Calculated properties

PdAs$_2$ (I4/mmm, no. 139) was studied in PBE+D3(BJ), where its volume per atom equals 17.0 Å³/atom. In experiments on PdAs2 (Pa-3), the volume is 17.87 Å³/atom (diffraction). Within DFT-PBE, CsCl-type CoSi (Pm$\bar{3}$m, no. 221) is found to have a volume per atom of 10.8 Å³/atom. Within DFT-PBEsol, AuCl (I4$_1$/amd, no. 141) is found to have a volume per atom of 24.7 Å³/atom. YNbO$_4$ (P2/c, no. 13) was studied in DFT-PBE, where its volume per atom equals 12.5 Å³/atom. In the lab, YNbO4 (C2/c) shows a volume of 12.22 Å³/atom (diffraction). Within PBE+D3, ordered Mg$_{0.5}$Cd$_{0.5}$Se (I$\bar{4}$2d, no. 122) is found to have a volume per atom of 27.6 Å³/atom. ordered InP$_{0.5}$As$_{0.5}$ (P$\bar{4}$m2, no. 115) was studied in GFN1-xTB (tight binding), where its volume per atom equals 27.2 Å³/atom. CsCl-type LiMg was studied in DFT-PBEsol, where its volume per atom equals 19.9 Å³/atom. Within PBEsol+D3, defect chalcopyrite CdGa2Se4 (I-4) is found to have a volume per atom of 24.4 Å³/atom. When it is measured, the volume is 25.28 Å³/atom (diffraction). Ni$_2$MnGa (I4/mmm, no. 139) was studied in MACE-MPA-0 (machine-learned potential), where its volume per atom equals 12.2 Å³/atom. Within DFT-PBE, ordered Mg$_{0.5}$Cd$_{0.5}$S (P3m1, no. 156) is found to have a volume per atom of 24.6 Å³/atom. Pt$_2$Al$_3$ (P$\bar{3}$m1, no. 164) was studied in DFT-PBE, where its volume per atom equals 16.3 Å³/atom. diamond-cubic Ge (Fd$\bar{3}$m, no. 227) was studied in PET-OMAD-S (machine-learned potential), where its volume per atom equals 22.8 Å³/atom. As measured, it has a volume of 22.64 Å³/atom (298 K, diffraction). Within DFT (r2SCAN), SnGe2Si2 (Cm) is found to have a volume per atom of 23.7 Å³/atom. Within SevenNet-l3i5 (machine-learned potential), Ti$_3$Se$_4$ (P6$_3$/m, no. 176) is found to have a volume per atom of 21.8 Å³/atom. CsAgF$_3$ (I4/mcm, no. 140) was studied in PET-MAD-S 1.6 (machine-learned potential) (remark: doubtful), where its volume per atom equals 17.3 Å³/atom. In the lab, it shows a volume of 17.94 Å³/atom (diffraction). Pb2ZrHfO6 (P4mm) was studied in SevenNet-0 (machine-learned potential), where its volume per atom equals 14.9 Å³/atom.